First-principles data

2H-tungsten(IV) telluride, two-dimensional (2D) nanosheet, 1-layer-thick film
functional: PBE+rVV10L
calculated band gap: 1.1 eV
experimental value: WTe2 (1T', 6-layer polytype): band gap = 0.06 eV (quantum spin Hall monolayer on bilayer graphene/6H-SiC, scanning tunneling spectroscopy)

Sc<sub>2</sub>GaN<sub>3</sub> (Cmc2<sub>1</sub>)
functional: PBE
calculated band gap: 1.0 eV

Cd4TeSe3 (P63mc)
functional: r²SCAN+D4
calculated band gap: 1.1 eV

(1 0 0) β-gallium sesquioxide surface (C2/m), 11.9 Å thick layer
functional: PBE+D3
calculated band gap: 2.2 eV
experimental value: bulk Ga2O3 (β, C2/m): optical gap = 4.7 eV (single crystal, (100) face, UV transmission)

GaAlB2N4 (P3m1)
functional: AM05
calculated band gap: 3.5 eV

(11-20) wurtzite cadmium monoxide surface, 5.5 Å thick layer
functional: PBEsol
calculated band gap: 0.9 eV
experimental value: CdO (Fm-3m): optical gap = 2.3 eV (undoped)

ZrPCl (P3m1), two-dimensional (2D) nanosheet, 2-layer
functional: PBE+D3(BJ)
calculated band gap: 1.4 eV

SnPbTe2 (P4/mmm)
functional: HSE06
calculated band gap: 0.5 eV

SrVN<sub>2</sub> (P2<sub>1</sub>/c)
functional: HSE06
calculated band gap: 1.3 eV

BiSbSe<sub>2</sub>Te (R3m), two-dimensional (2D) nanosheet, 1-layer-thick film
functional: HSE06@PBE
calculated band gap: 1.4 eV
experimental value: bulk BiSbSe2Te (tetradymite solid solution, R-3m): band gap = 0.3 eV (77 K, scanning tunneling spectroscopy)

(11-20) ordered HgS<sub>0.5</sub>Se<sub>0.5</sub> surface (P3m1), 8.7 Å thick layer
functional: HSE03
calculated band gap: 1.4 eV

TiSnS<sub>2</sub>TeSe, two-dimensional (2D) nanosheet
functional: PW91
calculated band gap: 0.0 eV

HfGeO4 (Cmmm), (100) surface, 6.6 Å film
functional: optB86b-vdW
calculated band gap: 1.5 eV

(0 0 1) ordered Ge<sub>0.4</sub>Si<sub>0.6</sub> surface (C2/m), H-terminated 16.0 Å slab
functional: PBE0@PBE
calculated band gap: 2.2 eV

Hf<sub>2</sub>ZrSe<sub>6</sub> (R-3), two-dimensional (2D) nanosheet, 2-layer
functional: HSE06@PBE
calculated band gap: 1.2 eV

Li3Zn2SbO6 (C2/m), (010) surface, 9.2 Å film
functional: PBE0@PBE
calculated band gap: 4.8 eV